First-principles data

hexagonal TaHfN2 [P-6m2] | DFT-LDA | N(E) within ~0.2 eV of EF 0.312 states/eV per atom | mean Fermi velocity ⟨vF⟩ 5.058 10⁵ m/s
orthorhombic MoSnO4F2 [Pmmm], under an applied pressure of 2 GPa | DFT (PBE) | cell volume per atom 15 Å³ per atom
CaF2-type platinum dialuminide | PET-MAD-S 1.6 (machine-learned potential) | cell volume per atom 17 Å³ per atom; vs lab value: volume = 17.20 Å³/atom (diffraction)
hexagonal niobium phosphide [P6_3/mmc], starting from the NiAs-type structure | revPBE (remark: doubtful: it includes the strain energy of another functional's geometry) | total energy with respect to the I41md structure 55.01 meV/atom
cubic InSc3N4 [Pm-3m], -1.6% isotropic strain within the (001) plane | WC | cell volume per atom 11 Å³ per atom
ScGa3Al2N6 [Cm], +1.5% uniaxial strain along [100] | PET-OMAD-S (machine-learned potential) | strain energy Es 1.724 meV/atom | uniaxial stress (tension positive) 3.187 GPa
cubic Sn3SiGe4 [P-43m], +2.4% isotropic strain within the (001) plane | DFT (PBEsol) | cell volume per atom 27 Å³ per atom
AlGaO3, isolated sheet | PBEsol+SOC | electron effective mass m* 0.40 mₑ
HfVO4 [P4/mmm], at 6 GPa | DFT (PBEsol) | lattice parameter a 3.428 angstrom | lattice parameter c 4.821 angstrom | calculated density 8.599 g/cc | nearest-neighbor distance averaged over all atoms 2.074 angstrom | shortest O–X distance (X in the first shell) 2.064 angstrom | maximum distance from O to its first-shell neighbors 2.522 angstrom
alpha-SnS [Pnma], +0.5% uniaxial strain along [001] | rev-vdW-DF2 | electron effective mass m* 0.20 mₑ; vs lab value: unstrained SnS (orthorhombic, Pnma): electron mass = 0.45 m_e (density-of-states)
LiAg2CuSe2 [P-6m2] | DFT (PBEsol) | formation energy per atom -0.3 eV per atom
Y2LuScO6 [R3], R3 order with 23% unlike pairs | DFT (PBE) | calculated electronic band gap 4.5 eV
WMo3Te8 [Imm2], +1% uniaxial strain along [100] | DFT (PBE) | hole effective mass (harmonic mean over directions) 1.250 mₑ
TaZrCN [P4/mmm], on the lattice of TaNbCN | revPBE | N(E) within ~0.2 eV of EF 0.294 states/eV per atom | mean Fermi velocity ⟨vF⟩ 9.522 10⁵ m/s
hexagonal close-packed aluminum, applied [1-100]–[11-20] shear of +1.5% | DFT-LDA (remark: without LO-TO splitting) | highest optical phonon frequency at Γ 313 cm-1
trigonal GaAuSe2 [P3m1] | DFT (PBEsol) | calculated density 7.035 g/cc | nearest-neighbor distance averaged over all atoms 2.470 angstrom | lattice parameter a 4.178 angstrom | lattice parameter c 6.630 angstrom | average nearest-neighbor distance at the 4-coordinate Ga site 2.540 angstrom
monoclinic AgLi2Br3 [C2/m] | SevenNet-0+D3(BJ) (machine-learned potential) | GH 12.94 GPa | Young's modulus E in the Hill approximation 34.28 GPa | ν (Hill average) 0.325 | polycrystalline longitudinal sound velocity 3.249 km/s | polycrystalline shear wave velocity 1.655 km/s | θD from the mean sound velocity 199.6 K
monoclinic Al2GaYN4 [Pm] | BLYP | hole effective mass (harmonic mean over directions) 2.748 mₑ
monoclinic ZrLa2BaO6 [P2_1/c] | DFT (PBEsol) | cell volume per atom 17 Å³ per atom
orthorhombic tantalum pentoxide [Cmmm], +1.5% isotropic strain within the (001) plane | PET-OMAD-S (machine-learned potential) | cell volume per atom 14 Å³ per atom; vs lab value: unstrained Ta2O5 (Pmmm): volume = 12.73 Å³/atom (diffraction)
rhombohedral Al2Sc3N5 [R-3m], (0001) biaxial strain, ε∥ = -4.5%, ε⊥ = 0 | AM05 | strain energy Es 82.93 meV/atom | mean in-plane normal stress in the tension-positive convention -32.07 GPa
GaInSSe, isolated sheet, ε_biax = +1% in plane | DFT-LDA | electron effective mass m* 0.19 mₑ
rhombohedral rubidium hexafluoroarsenate [R-3], -0.8% uniaxial deformation along [0001] | HSE06@PBE | calculated electronic band gap 7.5 eV
L10 PdAu | EAM (force field) | bulk modulus K 177 GPa